| Formula | Symmetry | Case | Theory | Result | measured |
|---|---|---|---|---|---|
| GaAl₂As₃ | I4̄m2 | +2% uniaxial strain along [001] | PBEsol+D3(BJ) | volume 22.5 Å³ per atom | - |
| chromium(III) chloride | - | sheet | DFT-PBE | ionization potential 6.69 eV | - |
| Cd₂OFCl | Cmme | - | HSE06@PBE | computed smallest direct gap 2.346 eV | - |
| CaMg₂Bi₂ | P3̄m1 | - | DFT-PBEsol | volume 29.5 Å³ per atom | volume = 29.76 Å³/atom (diffraction) |